{"formula": "PdNiSi2", "sg": "Pmn21", "case": "+2% biaxial strain in the (010) plane, other dimensions held", "xc": "DFT (LDA)", "mean distance to the closest neighbouring atom [Å]": 2.346, "d_min(Pd–first shell) [Å]": 2.335, "longest Pd bond length in the first coordination shell [Å]": 2.840}
{"formula": "Sr3HfRuO7 (strontium hafnium ruthenium oxide)", "sg": "I4mm", "case": "under biaxial strain of +0.8% in the (001) plane", "xc": "DFT-PBE", "spin polarization near E_F [%]": -51.86, "highest spin magnetic moment among all atomic sites [Bohr magnetons]": 1.512, "average in-plane stress (tensile positive) [GPa]": 2.066}
{"formula": "NdS", "sg": "Fm-3m", "xc": "DFT-PBE", "near-Fermi-level density of states (DOS, window half-width ≈ 0.2 eV) [states/eV per atom]": 1.842, "mean carrier speed at the Fermi energy [10⁵ m/s]": 1.287, "spin polarization near E_F [%]": 85.20, "highest spin magnetic moment among all atomic sites [Bohr magnetons]": 3.201}
{"formula": "La4AgVO8 (lanthanum silver vanadium oxide)", "sg": "Cmmm", "xc": "DFT (r2SCAN)", "calculated gap between occupied and unoccupied bands at the sampled k-points (may overestimate the band gap, reported as 0 below 0.1 eV) [eV]": 0.51}
{"formula": "NaPd4Sb2", "sg": "R-3m", "xc": "SevenNet-0 (machine-learned potential)", "B_0 [GPa]": 62}
{"formula": "HfTaNb2C4 (hafnium tantalum niobium carbide)", "sg": "C2/m", "case": "under biaxial strain of -3% in the (001) plane", "xc": "DFT-PBE", "near-Fermi-level density of states (DOS, window half-width ≈ 0.2 eV) [states/eV per atom]": 0.318}
{"formula": "Ca2SnTiO6 (calcium tin titanium oxide)", "sg": "P4/mmm", "xc": "mBJ", "average electron effective mass [mₑ]": 0.88}
{"formula": "GeSi5N8", "sg": "I-4", "case": "ε = +1.5% along [110], all other strain components zero", "xc": "GFN1-xTB (tight binding)", "average electron effective mass [mₑ]": 0.91}
{"formula": "anti-NiAs-type NbN", "xc": "PET-OMAD-S (machine-learned potential)", "second-order elastic constant C44 [GPa]": 205.7, "VRH Poisson's ratio": 0.239, "longitudinal sound velocity v_l (polycrystalline) [km/s]": 8.200, "speed of sound (shear waves, polycrystal) [km/s]": 4.803, "θ_D^el [K]": 720.0, "lab value": "NbN (hexagonal epsilon-NbN, P63/mmc): Poisson's ratio = 0.272 (ceramic, 300 K, ultrasonic interferometry), longitudinal speed of sound = 8.77 km/s (ceramic, 300 K, ultrasonic interferometry), transverse speed of sound = 4.91 km/s (ceramic, 300 K, ultrasonic interferometry), Debye temperature = 738 K (ceramic, 300 K, from elastic constants, ultrasonic interferometry)"}
{"formula": "LaGaO3 (lanthanum gallium oxide)", "sg": "Imma", "case": "ε_[001] = +0.75%, uniaxial", "xc": "hybrid DFT (HSE06)", "calculated bandgap [eV]": 4.84, "lab value": "unstrained LaGaO3 (orthorhombic perovskite, Pnma): band gap = 4.4 eV"}
{"formula": "SnGe (tin germanide)", "sg": "Imm2", "case": "under biaxial strain of +1% in the (010) plane", "xc": "DFT-PBE", "remark": "doubtful", "near-Fermi-level density of states (DOS, window half-width ≈ 0.2 eV) [states/eV per atom]": 0.142}
{"formula": "PtS2", "sg": "P-3m1", "xc": "GFN1-xTB (tight binding)", "lowest optical phonon frequency at Γ (imaginary shown as negative) [cm⁻¹]": -254.2}
{"formula": "Cs2KLiCl4", "sg": "P4mm", "xc": "PET-OMat-S (machine-learned potential)", "cell volume per atom [Å³ per atom]": 36.5}
{"formula": "NiV2S4 (nickel vanadium sulfide)", "sg": "C2/m", "xc": "DFT-PBE", "ΔH_f [eV per atom]": -0.81}
{"formula": "Y3CF5", "sg": "P-62m", "case": "at 4 GPa", "xc": "GLLB-SC", "direction-averaged hole mass m_h (harmonic mean) [mₑ]": 0.787}
{"formula": "W2SSe3", "sg": "P-6m2", "xc": "PBE+D3(BJ)", "cell volume per atom [Å³ per atom]": 19.2}